Within DFT-HSE06, Ba2InBi5 (I4mm) (-3.6% uniaxial strain along [110], other dimensions held) is found to have a computed bandgap energy of 0.00 eV.
HfAlScMgO<sub>6</sub> (R3, rhombohedral) was studied in DFT-r2SCAN, where its m<sub>e</sub>* equals 1.97 m_e.
Ga4Se3S (Cm) (Cm order with 44% unlike pairs) was studied in r2SCAN+D3(BJ), where its total energy with respect to the Cm configuration with 39% unlike-atom pairs equals -1.355 meV/atom.
Within r2SCAN+rVV10, V<sub>2</sub>Ta<sub>2</sub>NiCo<sub>6</sub> (P3m1, trigonal) is found to have an atomic volume of 12.1 Å³/atom.
Within HSE06+D3, Bi<sub>2</sub>CdS<sub>4</sub> (R-3m, rhombohedral) is found to have a m<sub>e</sub>* of 0.24 m_e.
Within DFT-r2SCAN, monoclinic In<sub>2</sub>Ge<sub>2</sub>O<sub>7</sub> is found to have an atomic volume of 13.0 Å³/atom. Experimentally, it has a volume of 12.54 Å³/atom (diffraction).
IrBa<sub>6</sub>O (P-31m, trigonal) was studied in DFT-HSE06, where its elastic modulus C<sub>33</sub> equals 46.73 GPa, its elastic modulus C<sub>44</sub> equals 2.63 GPa, its Poisson's ratio (Voigt–Reuss–Hill average) equals 0.348, its polycrystalline longitudinal sound velocity equals 2.035 km/s, its transverse acoustic velocity v<sub>T</sub> in polycrystalline form equals 0.982 km/s and its elastic Debye temperature θ<sub>D</sub> equals 90.11 K.
ZnMnIn<sub>2</sub>F<sub>6</sub> (Fm-3m, cubic) (uniaxial [110] strain of -3%, laterally clamped) was studied in PBEsol+U, where its magnetic moment per atom equals 0.50 Bohr magnetons per atom.
NbMnBa<sub>2</sub>O<sub>6</sub> (Fm-3m, cubic) (spins antiparallel between neighbouring (111) planes) was studied in AM05+SOC, where its average DOS within approximately ±0.4 eV of the Fermi level equals 0.276 states/eV per atom, its largest local magnetic moment (spin contribution) equals 3.500 Bohr magnetons and its magnitude of the largest atomic orbital magnetic moment equals 0.014 Bohr magnetons.
CoRuCe (Imma, orthorhombic) was studied in DFT-PBEsol, where its magnetic moment per atom equals 0.21 Bohr magnetons per atom.
ordered NiAl<sub>0.5</sub>In<sub>0.5</sub> (Pmma, orthorhombic) was studied in r2SCAN+SOC, where its average DOS within approximately ±0.4 eV of the Fermi level equals 0.439 states/eV per atom.
Within DFT-r2SCAN, ReCs<sub>2</sub>F<sub>6</sub> (P-3m1, trigonal) (under biaxial strain of -0.75% in the (0001) plane) is found to have an atomic volume of 18.7 Å³/atom.
Within evGW0@r2SCAN, HgAg<sub>2</sub>SiS<sub>4</sub> (Pmn2<sub>1</sub>, orthorhombic) (under biaxial strain of -1.5% in the (001) plane) is found to have a computed direct gap E<sub>g</sub>,dir of 1.684 eV and a median optical transition energy of 6.541 eV.
Within DFT-r2SCAN, HfZr3NbN5 (Imm2) (+2.25% shear strain between [001] and [010]) is found to have a mean nearest-neighbor separation of 2.250 angstrom, a shortest center-to-vertex distance in the Zr coordination polyhedron of 2.267 angstrom and a first-shell Zr bond distance (max.) of 2.316 angstrom.
stannite HgCu<sub>2</sub>GeS<sub>4</sub> ((110)-plane biaxial strain: -3%, cell clamped out of plane) was studied in HISS, where its computed direct gap E<sub>g</sub>,dir equals 1.731 eV. Measurements on unstrained HgCu2GeS4 (high-temperature orthorhombic, Pmn21) find a band gap of 1.6 eV.
In<sub>4</sub>NiPd (P4/mmm, tetragonal) was studied in DFT-PBEsol (remark: without LO-TO splitting), where its highest phonon wavenumber at q = 0 (without LO–TO splitting) equals 187 cm⁻¹.
Within DFT-HSE06, YLu2Sc3Pd6 (Immm) (-0.5% uniaxial strain along [001]) is found to have an average DOS within approximately ±0.4 eV of the Fermi level of 0.500 states/eV per atom, a strain energy of 0.140 meV/atom and a uniaxial stress σ (positive in tension) of -0.495 GPa.
Within DFT-PBEsol, Ni<sub>3</sub>Cr (Pmmm, orthorhombic) (under biaxial strain of +1% in the (001) plane) is found to have a magnetic moment per atom of 0.00 Bohr magnetons per atom.
Within DFT-PBEsol, Zn<sub>4</sub>P<sub>6</sub>N<sub>12</sub>S (I-43m, cubic) is found to have an atomic volume of 11.9 Å³/atom.
Sc3RuIr2Al3 (P-62m) was studied in PET-OMAD-S (machine-learned potential), where its incompressibility equals 134 GPa.
Sr3NbN3 (Cmcm) was studied in vdW-DF-cx, where its heat of formation equals -1.28 eV atom⁻¹.
Within DFT-HSE06, PbCl2-type CdF<sub>2</sub> (under biaxial strain of +2% in the (010) plane) is found to have an atomic volume of 12.8 Å³/atom. In the lab, unstrained CdF2 (Fm-3m) shows a volume of 13.03 Å³/atom (diffraction).
chalcopyrite AlCuS<sub>2</sub> (I-42d, tetragonal) (under biaxial strain of +1% in the (110) plane) was studied in DFT-r2SCAN, where its atomic volume equals 18.6 Å³/atom. Measurements on unstrained AlCuS2 (I-42d) find a volume of 18.57 Å³/atom (diffraction).
ZnCuAgGeTe<sub>4</sub> (I-4, tetragonal) was studied in DFT-r2SCAN, where its average DOS within approximately ±0.2 eV of the Fermi level equals 0.068 states/eV per atom.
Within DFT-r2SCAN, Cd<sub>2</sub>Mg<sub>2</sub>SSe<sub>3</sub> (P3m1, trigonal) is found to have an atomic volume of 26.6 Å³/atom.
ZnCuS<sub>2</sub>O<sub>8</sub> (C2/m, monoclinic) (under biaxial strain of +2.25% in the (001) plane) was studied in HISS, where its largest local magnetic moment (spin contribution) equals 0.847 Bohr magnetons.
Within DFT-r2SCAN, Al<sub>2</sub>WTi<sub>2</sub> (C2/m, monoclinic) (under biaxial strain of -2.4% in the (001) plane) is found to have an atomic volume of 15.4 Å³/atom.
Within evGW0@r2SCAN, LiNaGeTeO<sub>6</sub> (R3, rhombohedral) (under biaxial strain of +1% in the (0001) plane) is found to have a computed direct gap E<sub>g</sub>,dir of 6.591 eV.
Within PET-OMat-S (machine-learned potential), V<sub>2</sub>Mo<sub>3</sub>ZrN<sub>6</sub> (P3m1, trigonal) is found to have an atomic volume of 10.0 Å³/atom.
AlZn<sub>5</sub>Ag<sub>2</sub> (Pbam, orthorhombic) (under biaxial strain of +2% in the (010) plane) was studied in r2SCAN-L, where its average DOS within approximately ±0.4 eV of the Fermi level equals 0.295 states/eV per atom.
ZnPd<sub>2</sub>Pt<sub>5</sub> (I4/mmm, tetragonal) was studied in DFT-r2SCAN, where its unit-cell edge length a equals 3.900 angstrom, its length of lattice vector c equals 15.73 angstrom, its density equals 17.40 g/cm³ and its mean nearest-neighbor separation equals 2.742 angstrom.
fcc Mo was studied in r2SCAN-L, where its atomic volume equals 16.1 Å³/atom. Experiment gives Mo (Im-3m) a volume of 15.59 Å³/atom (diffraction).